Simulation summary

r2SCAN predicts that Zr2Mn2BeSn (space group Cmcm, orthorhombic) has a V/N of 17.3 A^3/atom.
HSE06 predicts that tetragonal LaOF has a V/N of 16.1 A^3/atom. As measured, it has a volume of 16.32 Å³/atom (diffraction).
PBE gives UZr4N5 (space group I4/m, tetragonal) a V/N of 12.6 A^3/atom.
r2SCAN gives Y2CrRu3 (space group P6_3/mmc, hexagonal) a V/N of 17.8 A^3/atom.
PBE gives Ta2Ge (space group I4/mcm, tetragonal) a V/N of 17.0 A^3/atom.
r²SCAN+rVV10 predicts that Li2RuH8 (space group Cm, monoclinic) has a V/N of 8.0 A^3/atom.
r²SCANh gives Th2AsON (space group P3m1) a V/N of 19.9 A^3/atom.
r2SCAN gives BaYb4O5 (space group C2/m, monoclinic) a V/N of 14.9 A^3/atom.